Sr₃Nb₆Si₄O₂₆ (space group P31m) | DD-r²SCANH with spin-orbit coupling | excess of the smallest direct bandgap over the fundamental bandgap at the DD-r2SCANH level 0.00 eV
LiGeBr3 (space group R3c), carriers: both | HSE06 with spin-orbit coupling where it matters | conduction-band effective mass 1.06 m₀
ZnC₄O₄ (zinc squarate) (space group I4̄) | r²SCAN+rVV10 (remark: without LO-TO splitting) | highest phonon wavenumber at q = 0 (without LO–TO splitting) 1840 cm⁻¹
dolomite-type BaSn(BO₃)₂, temperature: 300 | Boltzmann equation in PET-OMat (on a structure that the potential relaxed and DFT didn't) | Λ50 at 300 K (phonon BTE, MLIP) 20.1 nm
Li₂LaP₂ (space group I4/mmm) | r2SCAN | net spin moment 0.00 Bohr magnetons per atom
TaRh2B2 (space group P31) | PBEsol | D_calc 12.22 g cm⁻³ | DOS(EF) 0.41 per eV per atom
VS2 (space group P-3m1) | PBEsol | atomic volume 16.3 Å3/atom
chalcopyrite LiInTe2 (space group I-42d) | r2SCAN | optical dielectric constant 6.45
Na₃TeCl (space group Pm3̄m) | r²SCAN+rVV10 | atomic volume 26.8 Å3/atom
Na₃AlF₆ (trisodium hexafluoroaluminate) (space group P3̄1c) | r²SCAN+rVV10 (remark: without LO-TO splitting) | highest phonon wavenumber at q = 0 (without LO–TO splitting) 684 cm⁻¹ [experimental value: Na3AlF6 (P21/c): highest zone-centre phonon 608 cm⁻¹ (powder, 295 K, ATR infrared)]
Cs₂H(SH) (space group I4/m) | r²SCAN+rVV10 | calculated Eg 3.39 eV
TlInCl₂ (space group P2₁/m) | r²SCAN+rVV10 | D_calc 5.60 g cm⁻³ | cohesive energy of the solid 3.01 eV atom⁻¹
PbHg2F6 (space group Immm) | r2SCAN | net spin moment 0.00 Bohr magnetons per atom
Hf₂NH₂ (space group P3̄m1) | r²SCAN+rVV10, from the optical spectrum | plasma frequency of the Drude term 6.74 eV
Cs₂NaSbF₆ (space group Fm3̄m) | at 0 K, the Pockels tensor | maximum clamped Pockels coefficient r^S 0.00 pm/V | maximum clamped n³r/ε (ε along the applied field) 0.00 pm/V | n³r^S in the optimum orientation 0.0 pm/V
SnS (space group P4/nmm) | r2SCAN | optical dielectric constant 13.16 [experimental value: SnS (Pnma): electronic permittivity 14 (single crystal, along c, 300 K, oscillator fit to polarised far-infrared reflectivity)]
BaSb2O6 (space group P-31m) | HSE06 | calculated lowest direct bandgap 4.94 eV
Y₂PaCH₄ (space group R3m) | PBEsol | αK_T (PBEsol, 300 K) 1.93 MPa/K | magnitude of the average linear CTE at 300 K from PBEsol 6.1 ×10⁻⁶ K⁻¹
Na3(N3)2F (space group Immm) | HSE06 | calculated Eg 5.59 eV
Zr₃Mo₃P₂S (space group P6̄2m) | PBE | E_f -0.92 eV atom⁻¹
Y₂Ni₂Ga₇Ge (space group I4mm) | r2SCAN | volume-normalized absorption cross-section of a small spherical particle in water, averaged over λ = 700–1350 nm 4.6 μm² per μm³ | volume-normalized absorption cross-section of a small spherical particle in water, averaged over λ = 400–700 nm 12.0 μm² per μm³
MgH2 (space group P-3m1) | HSE06, on the structure from r²SCAN | optical dielectric constant ε∞ calculated with HSE06 3.08
Bi₂MgTiO₆ (bismuth magnesium titanate) (space group P2₁/c) | HSE06 | calculated Eg 3.39 eV
La₃PdAl₃Ge₂ (space group P6̄2m) | r2SCAN | E_f -0.80 eV atom⁻¹
1:2 ordered perovskite barium calcium niobate | r2SCAN | net spin moment 0.00 Bohr magnetons per atom
BaHg(SCN)4 (space group I-4) | HSE06 | calculated Eg 3.33 eV
Cs₂GeSe₄ (space group C2/m) | r²SCAN+rVV10, averaged at 300 K | average effective mass of holes 0.92 m₀
YSbO2I2 (space group Cm) | r²SCAN with spin-orbit coupling | proportion of conduction band edge spin polarization along one axis, r2SCAN meta-GGA 58 % | conduction-band-edge spin splitting calculated with r²SCAN 23 meV | valence-band-edge spin splitting calculated with r²SCAN 177 meV | linear-in-k spin-splitting parameter of the conduction band edge from r²SCAN 0.48 eV Å | valley splitting at the valence band maximum (r2SCAN) 177 meV
ZrGeAs (space group P4/nmm) | r2SCAN | E_f -0.81 eV atom⁻¹
MoSi2-type Ti2Pd (space group I4/mmm) | PBEsol | resistivity of a square wire of width 8 nm at 300 K 26.8 μΩ·cm
InAsO₄ (indium(III) arsenate) (space group I4̄) | r²SCAN+rVV10 | E_f -1.47 eV atom⁻¹ [experimental value: InAsO4 (phase not stated): formation enthalpy -233.8 kcal/mol, or -1.69 eV/atom (298 K)]
Ba₂SeCl₂ (space group I4/mmm) | r2SCAN | optical dielectric constant 4.48